Computed values

| Crystal | Symmetry | Case | Method | Remark | Result | experiment |
|---|---|---|---|---|---|---|
| delta′-dititanium nitride | - | (100) biaxial strain, ε = -1% | SOGGA11 | - | electronic DOS in a window of about ±0.2 eV centered on the Fermi energy 0.440 states/eV per atom; energy difference ΔE with respect to the unstrained lattice 3.208 meV/atom; mean in-plane stress σ_∥ (positive = tensile) -3.675 GPa | - |
| platinum(II) oxide | P42/mmc, tetragonal | - | r2SCAN meta-GGA | - | VRH shear modulus G 43.27 GPa; Young's modulus E in the Hill approximation 121.5 GPa; C11 280.6 GPa; C12 132.3 GPa; C13 189.3 GPa; C33 363.8 GPa | - |
| ordered GaAs0.2Sb0.8 | I-4m2, tetragonal | - | PET-OMAD-S (machine-learned potential) | - | enthalpy of formation -0.15 eV/atom | - |
| Sr3Se2Te | P-3m1, trigonal | - | GGA-PBEsol | - | C13 29.24 GPa; C33 67.10 GPa; C44 35.01 GPa; Hill-averaged Poisson ratio 0.239; polycrystalline longitudinal sound velocity 4.016 km s⁻¹; transverse wave speed c_T in a polycrystalline solid 2.353 km s⁻¹ | - |
| TaTi3Si8 | C222, orthorhombic | - | GGA-PBEsol | - | V/N 13.9 Å^3/atom | - |
| YScCuAg | P4mm, tetragonal | - | WC | - | computed E_g 0.00 eV | - |
| SnTiS2Se2 | P3m1 | - | rVV10 | without LO-TO splitting | ω_max(Γ) 321 cm^-1 | - |
| In2AlAsSb2 | I-4m2 | - | r2SCAN meta-GGA | - | computed E_g 0.46 eV | - |
| MgIn2GeN4 | I-4, tetragonal | - | GGA-PBEsol | - | Debye temperature Θ_D from the average sound velocity 473.7 K | - |
| Ba2AuN | R-3m, rhombohedral | - | r2SCAN meta-GGA | - | enthalpy of formation -0.71 eV/atom | - |
| In2AlP2As | Cm | - | GGA-PBEsol | - | incompressibility 68 GPa | - |
| Au3ZnGa2 | P4/mmm | on the lattice of Ir3ZnGa2 | HSE12s | - | electronic DOS in a window of about ±0.2 eV centered on the Fermi energy 0.163 states/eV per atom | - |
| Sc7AlN8 | Cmmm | - | r2SCAN meta-GGA | without LO-TO splitting | ω_max(Γ) 678 cm^-1 | - |
| ordered Cd0.25Zn0.75S0.75Te0.25 | P3m1, trigonal | +1.5% strain along the [1-100] axis, no transverse cell relaxation | r2SCAN meta-GGA | without LO-TO splitting | ω_max(Γ) 328 cm^-1 | - |
| Ba3La | Cmmm, orthorhombic | - | HSE06 hybrid DFT | - | min. optical phonon freq. at Γ (imag. as negative) 17.26 cm^-1 | - |
| Y2ZnPd3 | R-3m, rhombohedral | - | rVV10 | - | V/N 19.3 Å^3/atom | - |
| ordered Na1.5Li0.5SrO2 | Cm, monoclinic | - | GGA-PBEsol | - | V/N 14.5 Å^3/atom | - |
| alpha-nitrogen (N) | - | 4.5 GPa | DD-r2SCANH | - | computed lowest direct band-gap energy E_dir 13.02 eV | N2 (Pa-3): optical gap = 8.5 eV (film, 6 K, VUV absorption) |
| SnPb2CGe2 | I-4m2, tetragonal | shear strain of +5.4% between the [001] and [110] directions | WC | - | computed E_g 0.00 eV | - |
| MnFeGa2 | Fm-3m, cubic | constrained to the MnFeAl2 lattice | r2SCAN meta-GGA | - | average nearest-neighbor distance ⟨d_NN⟩ 2.543 Å; mean distance between the gallium site and the 8 closest atoms 2.543 Å | - |
| BiNbO4 | C2/c | +1% biaxial strain in the (001) plane | HSE06 hybrid DFT | - | computed E_g 3.84 eV | unstrained BiNbO4 (phase not stated): band gap = 3.5 eV |
| TiRh2Al | I4/mmm, tetragonal | - | r2SCAN meta-GGA | doubtful | unscreened plasma energy in the basal plane 1.635 eV | - |
| Ca3SSe2 | P-3m1 | at 1 GPa | r2SCAN meta-GGA | - | V/N 24.8 Å^3/atom | - |
| Ag3InGa2O6 | C2/m | - | GGA-PBEsol | - | transverse wave speed c_T in a polycrystalline solid 2.420 km s⁻¹; Debye temperature Θ_D from the average sound velocity 347.3 K | - |
| BaSrCaSeO6 | F-43m | - | HSE06 hybrid DFT | - | computed E_g 4.62 eV | - |
| BaSrCa2As2O | I4mm, tetragonal | - | r2SCAN meta-GGA | - | enthalpy of formation -1.98 eV/atom | - |
| LiVO2 | R-3m, rhombohedral | - | vdW-DF-C09 | - | V/N 8.3 Å^3/atom | - |
| tetragonal hafnium oxide | - | shear strain of +3.6% between the [001] and [110] directions | PET-MAD-S 1.6 (machine-learned potential) | - | energy difference ΔE with respect to the unstrained lattice 0.822 meV/atom; shear stress component 0.645 GPa | - |
| Ir3Pb2Al | P4/mmm | - | PET-OMAD-S (machine-learned potential) | - | VRH shear modulus G 26.70 GPa; Young's modulus E in the Hill approximation 76.00 GPa; C11 278.7 GPa; C12 108.0 GPa; C13 121.1 GPa; C33 231.6 GPa | - |
| K2NiF4-type dicalcium silicate | - | - | MACE-MPA-0 (machine-learned potential) | - | V/N 10.9 Å^3/atom | Ca2SiO4 (P21/c): volume = 12.38 Å³/atom (diffraction) |
| YCuSnS3 | P21/m, monoclinic | - | HSEsol | - | computed lowest direct band-gap energy E_dir 2.244 eV | - |
| Tl3BiSe3 | R3m | - | GGA-PBEsol | - | Debye temperature Θ_D from the average sound velocity 108.0 K | - |